First-principles data

YP (F-43m); GGA-PBE; volume 31.1 Å³ per atom; vs experiment: YP (Fm-3m): volume = 22.57 Å³/atom (diffraction)
orthorhombic Ag₃W₄ (Fmm2), uniaxial strain ε = -4.5% along [001]; GGA-PBE; density of states within about 0.2 eV of the Fermi level 0.620 states/eV per atom; energy relative to the unstrained cell 22.45 meV/atom; uniaxial stress, positive in tension -9.335 GPa
CsYMn2O6 (P-6m2), on the lattice of RbYMn2O6; GGA-PBE; magnetic moment 0.58 μB per atom
hexagonal MoWS₂Se₂ (P-6m2); GW (G0W0@PBE); calculated band gap 1.23 eV; vs experiment: MoWS2Se2 (alloy, P63/mmc): optical gap = 1.74 eV (nanostructure, UV-Vis absorbance)